| compound | symmetry | system | theory | remark | result | observed |
|---|---|---|---|---|---|---|
| tetragonal HgLiCsTe2 | I-4m2 | - | HSE06 | - | theoretical lowest direct band-gap energy E_dir 1.510 eV | - |
| trigonal CdMgSTe | P3m1 | - | r²SCAN+SOC | - | cell volume per atom 29.1 Å3/atom | - |
| cubic ordered Zn0.75Cd0.25O | P-43m | - | r2SCAN | - | ΔHf -1.51 eV per atom | - |
| Hf6Nb2VIn3 | Cmmm | - | optPBE-vdW | - | cell volume per atom 20.8 Å3/atom | - |
| orthorhombic ordered Sn0.5Si0.5O2 | Cmmm | -4.5% biaxial strain in the (001) plane | rigid-ion Morse (force field) | - | cell volume per atom 9.6 Å3/atom | - |
| Fe2CoGe | P4/mmm | -0.5% biaxial strain in the (100) plane | HSE06 | - | net magnetization 2.01 μB/atom | unstrained Fe2CoGe (F-43m): saturation moment per atom = 1.25 μB (polycrystal, 5 K, SQUID magnetometry at 5 T) |
| cubic SnInCu4 | F-43m | - | PET-MAD-S 1.6 (machine-learned potential) | - | B0 96 GPa | - |
| Co5Al4Ge | P4/mmm | +1% uniaxial strain along [001] | LDA | - | average DOS within approximately ±0.2 eV of the Fermi level 0.616 states/eV per atom; spin polarization near EF 14.23 %; highest spin magnetic moment among all atomic sites 0.450 Bohr magnetons | - |
| titanite-type CaSi2O5 | - | - | HSE06 | - | theoretical lowest direct band-gap energy E_dir 7.190 eV | - |
| Ca2C3 | Pnnm | - | PBEsol | - | hole effective mass (harmonic mean over directions) 1.382 mₑ; G_Hill 12.72 GPa; isotropic Young's modulus in the Voigt–Reuss–Hill (VRH) scheme 35.85 GPa; frequency of the highest optical mode at Γ in the computed cell 1681 cm^-1; Poisson's ratio (Voigt–Reuss–Hill average) 0.409; longitudinal wave velocity of the polycrystalline aggregate 5.960 km/s | - |
| monoclinic Nb2LuYO8 | Cm | - | r2SCAN | without LO-TO splitting | highest-frequency Γ mode without LO–TO splitting 858 cm^-1 | - |
| cubic boron nitride | F-43m | +2.25% shear strain between [110] and [001] | HSE06+BSE | - | n(589 nm) with excitonic effects 2.249 | unstrained BN (cubic, F-43m): refractive index = 2.12 |
| hexagonal Cr3N | P-6m2 | on the lattice of Co3N | PET-OMat-S (machine-learned potential) | - | lowest optical phonon frequency at Γ (imaginary shown as negative) -144.2 cm^-1 | - |
| BaInGa3 | I-4m2 | +1% biaxial strain in the (001) plane | PET-MAD-S 1.6 (machine-learned potential) | - | cell volume per atom 24.5 Å3/atom | - |
| orthorhombic tungsten diphosphide | Cmc2_1 | - | LDA | - | average DOS within approximately ±0.2 eV of the Fermi level 0.181 states/eV per atom | - |
| rhombohedral Sn4CuPd2 | R-3m | +5.4% shear strain between [0001] and [1-100] | r2SCAN | - | average DOS within approximately ±0.2 eV of the Fermi level 0.353 states/eV per atom; elastic strain energy 7.064 meV atom⁻¹; shear component of the stress tensor 2.049 GPa | - |